We ran r2SCAN on the (11-20) surface of Co3Zn (space group P-6m2) (5.0 Å film) and found that its work function is 4.44 eV. When Ir replacing Rh (Ir$_\text{Rh}$) in Cr-Fe-Rh-Ga compound CrFeRh$_4$Ga$_2$ (space group P4/mmm, no. 123) (substituted fraction x = 1/16) is calculated with PBEsol, the substitution energy is 0.35 eV. When ZrRhCuIn (space group F-43m) is calculated with PBEsol, the density of states within about 0.2 eV of the Fermi level is 0.716 states/eV per atom, the mean Fermi velocity is 3.511 10⁵ m/s, the shear modulus (Hill average) is 42.64 GPa, the Young's modulus (Hill average) is 117.3 GPa, the elastic constant C11 is 187.2 GPa and the elastic constant C12 is 142.2 GPa. When the (10$\bar{1}$0) facet of molybdenum carbide (Mo$_2$C) (space group P$\bar{3}$1m, no. 162) (9.0 Å thick layer) is calculated with r2SCAN+SOC, the work function is 4.46 eV. When Mo2C (phase not stated) is measured, the work function is 4.74 eV. We ran SevenNet-l3i5 (machine-learned potential) on neutral antisite Na on the S sublattice (Na$_\text{S}$) in Na$_2$O$_3$S (space group P$\bar{3}$, no. 147) (pure-element reservoirs, 36-atom supercell) and found that its defect formation energy is 5.96 eV. When the (10$\bar{1}$0) facet of Y-Hg compound YHg$_3$ (space group P6$_3$/mmc, no. 194) (11.3 Å thick layer) is calculated with PBEsol, the computed band gap is 0.00 eV. Measurements on bulk YHg3 (P63/mmc) find a band gap of 0 eV (a metal, no gap). We ran TASK on neutral interstitial Mo (Mo$_\text{i}$) in MoO$_8$SiY$_2$ (space group C2, no. 5) (periodic cell with 24 atoms) and found that its net spin moment of the cell is 0.000 μB and its largest spin moment on one atom is 1.079 μB. When Pt4S6SeTe (space group P3m1) is calculated with r2SCAN+rVV10, the density of states within about 0.4 eV of the Fermi level is 0.194 states/eV per atom. When the (001) facet of scandium osmium chloride (Sc$_4$OsCl$_4$) (space group C2/c, no. 15) (12.1 Å thick layer) is calculated with r2SCAN, the surface energy is 1.25 J/m2. When hafnium arsenide (HfAs) (space group Cmcm, no. 63) is calculated with r2SCAN, the lattice constant a is 3.607 Å, the lattice constant b is 9.770 Å, the lattice constant c is 13.18 Å, the density is 10.87 g/cm³, the mean distance to the nearest neighbour is 2.677 Å and the shortest distance between two atoms is 2.611 Å. We ran r2SCAN+D3(BJ)-ATM on neutral antisite Te on the S sublattice (Te$_\text{S}$) (site 5 of 5) in ordered MoS$_{1.25}$Te$_{0.75}$ (space group Pm, no. 6) (pure-element reservoirs, 24-atom supercell) and found that its defect formation energy is 1.03 eV. We ran HSE12s on the (0001) facet of Ta-Ir compound TaIr$_3$ (space group R$\bar{3}$m, no. 166) (17.8 Å thick layer) and found that its computed band gap is 0.00 eV. We ran r2SCAN+D3(BJ) on V2WMoS8 (space group P3m1) and found that its density of states within about 0.4 eV of the Fermi level is 0.155 states/eV per atom, its spin polarisation near the Fermi level is -52.29 % and its largest spin moment on one atom is 0.950 μB. We ran r2SCAN on the (100) facet of Zr-Pt-Ga compound Zr$_4$PtGa (space group I422, no. 97) (6.7 Å thick layer) and found that its surface energy is 1.92 J/m2. When Pb replacing Al (Pb$_\text{Al}$) in lithium cadmium aluminum selenide (LiCd$_2$AlSe$_4$) (space group I$\bar{4}$, no. 82) (substituted fraction x = 1/5) is calculated with r2SCAN, the substitution energy is 2.40 eV. When the (11$\bar{2}$0) facet of Ti-Ta-Nb-Mo compound TiTa$_2$NbMo$_4$ (space group R$\bar{3}$m, no. 166) (9.0 Å thick layer) is calculated with r2SCAN+SOC (remark: doubtful: it includes the strain energy of another functional's geometry), the surface energy is 2.65 J/m2. We ran PBEsol on the (010) facet of hafnium niobium titanium oxide (HfNb$_2$TiO$_8$) (space group Imm2, no. 44) (10.1 Å thick layer) (remark: doubtful: a label or description may not fit the structure that was computed) and found that its work function is 4.34 eV. When Zn replacing As (Zn$_\text{As}$) (site 2 of 2) in a sheet of As$_2$S$_2$Se (substituted fraction x = 1/8) is calculated with r2SCAN, the electron affinity is 5.61 eV. When LaYZn2In2(11-20) (space group P-3m1, #164) (slab thickness = 4.6 Å) is calculated with r2SCAN+rVV10+SOC, the work function is 3.84 eV. When a two-dimensional (2D) nanosheet of ordered GaSe$_{0.5}$S$_{0.5}$ (space group P2/m, no. 10) (number of layers: 1) is calculated with LDA, the ionization energy is 6.14 eV. We ran HSE06 on Na4Al2Sc2Te3Se5 (space group Cm) and found that its energy of formation is -1.27 eV/atom. When BaAg5Zn2 (space group Immm) is calculated with PBEsol, the density of states within about 0.2 eV of the Fermi level is 0.429 states/eV per atom, the shear modulus (Hill average) is 17.84 GPa, the Young's modulus (Hill average) is 49.12 GPa, the Poisson's ratio (Hill average) is 0.377, the longitudinal speed of sound in a polycrystal is 3.300 km/s and the transverse speed of sound in a polycrystal is 1.467 km/s. We ran PBEsol on Ca replacing Y (Ca$_\text{Y}$) (next to 1 Sn, 6 Y and 7 Zn) in Y-Zn-Sn compound Y$_4$Zn$_3$Sn (space group R$\bar{3}$m, no. 166) (substituted fraction x = 1/16) and found that its lattice constant a is 5.041 Å, its lattice constant c is 24.93 Å, its mean distance from the doped site to its 14 nearest neighbours is 3.277 Å and its change in volume per atom is 0.278 %. When F replacing O (F$_\text{O}$) in IrLaO$_6$Sb (space group P312, no. 149) (substituted fraction x = 1/18) is calculated with r2SCAN, the density of states within about 0.4 eV of the Fermi level is 0.309 states/eV per atom, the spin polarisation near the Fermi level is -58.48 %, the net spin moment of the cell is 2 μB and the largest spin moment on one atom is 0.418 μB.